Computed values

r2SCAN+rVV10 gives the strontium hafnium sulfide Sr2HfS4 [Pbam] a mean atomic volume of 24.6 Å^3/atom.
r2SCAN meta-GGA gives intermetallic HoNiHg [P-62m] a mean atomic volume of 19.2 Å^3/atom.
Experimentally, Ba2ZnSi2O7 (C2/c) has a volume of 14.81 Å³/atom (293 K, diffraction). r2SCAN+rVV10 gives Ba2ZnSi2O7 [C2/c] a mean atomic volume of 14.7 Å^3/atom.
When Li2SnTeO6 (Pnn2) is measured, the volume is 10.89 Å³/atom (diffraction). r2SCAN meta-GGA predicts that Li2SnTeO6 [Pnn2] has a mean atomic volume of 10.9 Å^3/atom.
HSE06 hybrid DFT predicts that Cs24Cr7O25(SeO3) [P1] has a mean atomic volume of 24.3 Å^3/atom.
r2SCANh gives BiZn8In7Al8O32 [C2/m] a mean atomic volume of 11.6 Å^3/atom.
r2SCAN meta-GGA predicts that the chromium rhodium carbide Cr2Rh2C [R-3m] has a mean atomic volume of 11.3 Å^3/atom.
r2SCAN meta-GGA gives Mn2Fe3Al3 [Cm] a mean atomic volume of 13.1 Å^3/atom.
r2SCAN+rVV10 gives Ag16Hg7Sn8WSe32 [P1] a mean atomic volume of 27.4 Å^3/atom.
DFT-LDA predicts that Ba3Ge5 [Cmcm] has a mean atomic volume of 26.8 Å^3/atom.
r2SCAN meta-GGA gives Cu2ZnSnSeS3 [Cm] a mean atomic volume of 20.6 Å^3/atom.
When KCu2VSe4 (Ama2) is measured, the volume is 24.37 Å³/atom (293 K, diffraction). r2SCAN meta-GGA gives KCu2VSe4 [Ama2] a mean atomic volume of 24.8 Å^3/atom.
r2SCAN+rVV10 predicts that EuGa2Te4 [Cccm] has a mean atomic volume of 31.9 Å^3/atom.
r2SCAN+rVV10 predicts that the gadolinium nickel telluride Gd7Ni2Te2 [Imm2] has a mean atomic volume of 26.9 Å^3/atom.
r2SCAN+rVV10 predicts that TiTeSe [P3m1] has a mean atomic volume of 24.8 Å^3/atom.
In experiments on CaGaGe (P63/mmc), the volume is 22.31 Å³/atom (diffraction). r2SCAN+rVV10 gives the calcium gallium germanide CaGaGe [P6_3/mmc] a mean atomic volume of 21.8 Å^3/atom.
r2SCAN+rVV10 predicts that the lanthanum tin oxide La2SnO [P4/nmm] has a mean atomic volume of 26.3 Å^3/atom.
r2SCAN+rVV10 gives the mercury zinc lead antimonide HgZnPb2Sb4 [I-4] a mean atomic volume of 34.2 Å^3/atom.
r2SCAN meta-GGA predicts that the nickel hafnium antimonide Ni2HfSb [P6_3/mmc] has a mean atomic volume of 15.6 Å^3/atom.
r2SCAN meta-GGA predicts that ErPtSn [P-62m] has a mean atomic volume of 21.2 Å^3/atom.
When CeRu3B2 (P6/mmm) is measured, the volume is 13.19 Å³/atom (diffraction). r2SCAN meta-GGA gives the cerium ruthenium boride CeRu3B2 [P6/mmm] a mean atomic volume of 13.1 Å^3/atom.
r2SCAN+rVV10 predicts that intermetallic BaPb2Bi2 [R-3m] has a mean atomic volume of 37.8 Å^3/atom.
HSE06+D3 predicts that the indium tin sulfide In2SnS [I-42d] has a mean atomic volume of 29.6 Å^3/atom.
r2SCAN meta-GGA gives AgCuCdSiSe4 [I-4] a mean atomic volume of 23.9 Å^3/atom.